| Crystal | Space group | System | Theory | Remark | Result | experiment |
|---|---|---|---|---|---|---|
| Nb₅Te₄ | #87 | (210) surface | PBEsol | perhaps lowered by a distortion | specific surface energy 0.59 J/m² | - |
| Sr₂₄V₁₅O₆₄P | #160 | - | r2SCAN | - | ΔEf -3.13 eV/atom | - |
| ZrGa | Cmcm | (010) surface | r2SCAN | - | specific surface energy 1.52 J/m² | - |
| NdNiO2 | P4/mmm | - | r2SCAN | - | atomic volume 12.6 A^3/atom | volume = 12.61 Å³/atom (diffraction) |
| Ru2IrO6 | P321 | (10-10) surface | r2SCAN | - | E_vac − EF 5.46 eV | - |
| CdGeAsP | #24 | - | r²SCAN+rVV10 | - | net spin moment 0.00 μ_B/atom | - |
| olivine-type calcium orthogermanate | - | - | r2SCAN | - | theoretical density 3.56 g/cm3; energy relative to the most stable decomposition products -34 meV/atom; cohesive energy 5.58 eV/atom | density = 3.53 g/cm³ (γ, olivine type) |
| Sn₆In₅ | #12 | - | r²SCAN+rVV10 | - | ΔEf 0.07 eV/atom | - |
| ZrTi3 | P63/mmc | - | r2SCAN | - | theoretical density 5.17 g/cm3; energy relative to the most stable decomposition products 45 meV/atom; cohesive energy 4.89 eV/atom; N(EF) 1.00 per eV per atom | - |
| Hf4TiN6 | Cmcm | - | r2SCAN | the magnetic order is undecided | net spin moment 0.00 μ_B/atom | - |
| GaFe₃N | #166 | - | r2SCAN | - | net spin moment 0.00 μ_B/atom | - |
| 14H-silicon carbide | - | oxygen at an interstitial site | the study of a defect (r²SCAN, against HSE06's band edges) | - | defect formation energy at mid-gap under the most favorable growth conditions 5.31 eV; formation energy of the interstitial with the Fermi level at midgap, referenced to the pure element 1.08 eV | - |
| orthorhombic germanium monosulfide | - | chlorine dopant on a sulfur site | the study of a defect in HSE06 (with r²SCAN+rVV10's lattice and size correction) | - | EC − ED (HSE06) 0.26 eV; HSE06 acceptor ionisation energy of the defect, measured from the top of the valence band 1.43 eV; depth of the deepest CTL from the closest band edge (HSE06 hybrid functional) 0.26 eV | - |
| CdAg₂SiS₄ | #7 | elements: metals | r2SCAN | - | minimum swap energy ΔE_swap over pairs of unlike atoms 0.23 eV | - |
| La2Mg7 | R-3m | - | r²SCAN+rVV10 | - | ΔEf -0.09 eV/atom | - |
| Al₈FeSi₇O₂₈ | #1 | - | PBE0 | - | theoretical density 3.22 g/cm3; energy relative to the most stable decomposition products 63 meV/atom | - |
| FeKSiO₄ | #159 | - | HSE06 | - | theoretical minimum direct band gap 4.68 eV; theoretical density 2.85 g/cm3; energy relative to the most stable decomposition products -35 meV/atom | - |
| Ba24Sr7ZnO32 | R3m | - | r²SCAN0 | - | theoretical band-gap energy 4.55 eV | - |
| Rh₄BaAs₁₂ | #204 | (100) surface | r²SCAN+rVV10 | - | specific surface energy 0.88 J/m² | - |
| Ga₄Mg₄Nd₃ | #71 | - | r2SCAN | - | atomic volume 23.0 A^3/atom | - |
| La₃O₃Se | #12 | (201) surface | r2SCAN | - | specific surface energy 0.66 J/m² | - |
| Al₃Hf₃C₅ | #194 | dilute F dopant | r2SCAN | - | heat of solution of fluorine on the carbon sublattice -1.99 eV; solution energy of F on the C site at saturation 3.16 eV; relaxation volume of F on the C site 3.6 Å³ | - |
| Sc₃Ge₇ | #65 | (130) surface | r²SCAN+rVV10 | - | specific surface energy 1.05 J/m² | - |
| HP-SnPtLa | - | (112̄1) surface | r2SCAN | on the PtSn side of (11−21), O next to La, H to La and Pt | dissociation barrier of adsorbed H₂O (r2SCAN) 0.32 eV; H₂O dissociated-state energy with the fragments next to each other (r2SCAN meta-GGA) -1.62 eV; r2SCAN transition-state energy for H₂O dissociation -0.566 eV | - |